DFT results

According to HSE06, wurtzite-stannite Ag2HgSnSe4 has a calculated Eg^dir of 0.43 eV, a calculated band-gap energy (incl. SOC) of 0.38 eV and a calculated direct band gap with SOC of 0.38 eV.

At the HSE06 level, monoclinic Tl2HgPuS4 (thallium mercury plutonium sulfide) (P2/m) shows a calculated Eg^dir of 0.87 eV.

According to r²SCAN+U, triclinic V4O5F7 (P1) has a calculated Eg^dir of 1.05 eV.

At the HSE06 level, monoclinic aluminium metaphosphate (AlP3O9) (Cc) shows a calculated Eg^dir of 8.04 eV and a calculated band-gap energy (incl. SOC) of 7.86 eV.

According to HSE06, cubic HfCoRuAl intermetallic (F-43m) has a calculated Eg^dir of 0.57 eV, a calculated band-gap energy (incl. SOC) of 0.55 eV and a calculated direct band gap with SOC of 0.55 eV.

According to HSE06, triclinic Li4TeO5 (P-1) has a calculated Eg^dir of 5.08 eV, a calculated band-gap energy (incl. SOC) of 4.90 eV and a calculated direct band gap with SOC of 5.08 eV.

Experiment gives Sr2Ta2O7 (Cmcm) a band gap of 4.6 eV and a band gap of 4.55 eV (powder). According to HSE06, Sr2Ta2O7 (Cmc21) has a calculated Eg^dir of 4.49 eV, a calculated band-gap energy (incl. SOC) of 4.46 eV and a calculated direct band gap with SOC of 4.46 eV.

At the HSE06 level, SnGeSiO6 (P312) shows a calculated Eg^dir of 4.27 eV, a calculated band-gap energy (incl. SOC) of 4.21 eV and a calculated direct band gap with SOC of 4.28 eV.

At the r²SCAN+U level, monoclinic NaFe(AsO4)F (C2/c) shows a calculated Eg^dir of 2.69 eV.

At the HSE06 level, trigonal K3Ag2CeCl9 (potassium silver cerium chloride) (P-3m1) shows a calculated Eg^dir of 1.16 eV, a calculated band-gap energy (incl. SOC) of 0.96 eV and a calculated direct band gap with SOC of 1.02 eV.

At the HSE06 level, NdGdS3 (Cmcm) (remark: 4f levels left out) shows a calculated Eg^dir of 1.76 eV.

At the HSE06 level, monoclinic K3USn2S6 (potassium uranium tin sulfide) (C2/m) shows a calculated Eg^dir of 1.68 eV.

At the HSE06 level, Ba3In4O9 (R32) shows a calculated Eg^dir of 3.08 eV and a calculated band-gap energy (incl. SOC) of 3.08 eV.

At the r²SCAN+rVV10 level, CsRuCl6 (R-3m) shows a calculated Eg^dir of 0.86 eV.

According to r2SCAN, monoclinic LiCaNpN3 (lithium calcium neptunium nitride) (P21/m) has a calculated Eg^dir of 1.28 eV and a calculated band-gap energy (incl. SOC) of 0.91 eV.

At the HSE06 level, Co2ThPaO8 (I-4m2) shows a calculated Eg^dir of 2.27 eV and a calculated band-gap energy (incl. SOC) of 2.06 eV.

At the r²SCAN+rVV10 level, orthorhombic Rb2BeSe2 (rubidium beryllium selenide) (Ibam) shows a calculated Eg^dir of 3.24 eV.

According to HSE06, orthorhombic LiGaSnO4 (lithium gallium tin oxide) (Imma) has a calculated Eg^dir of 4.52 eV, a calculated band-gap energy (incl. SOC) of 4.52 eV and a calculated direct band gap with SOC of 4.52 eV.

According to HSE06, UCl2F2 (C2/m) has a calculated Eg^dir of 3.54 eV.

At the HSE06 level, Na3AsO3S (R3c) shows a calculated Eg^dir of 4.75 eV and a calculated band-gap energy (incl. SOC) of 4.73 eV.

At the HSE06 level, NaTaO2 (P63/mmc) shows a calculated Eg^dir of 2.38 eV, a calculated band-gap energy (incl. SOC) of 2.29 eV and a calculated direct band gap with SOC of 2.37 eV.

At the r²SCAN+U+rVV10 level, monoclinic Fe2OsBr8 (iron osmium bromide) (C2/m) shows a calculated Eg^dir of 0.50 eV and a calculated band-gap energy (incl. SOC) of 0.41 eV.

At the r2SCAN level, Ti2FePdBi2 (I-42d) shows a calculated Eg^dir of 0.21 eV and a calculated band-gap energy (incl. SOC) of 0.13 eV.

According to HSE06, orthorhombic NaEuPO4 (Cmcm) has a calculated Eg^dir of 2.38 eV.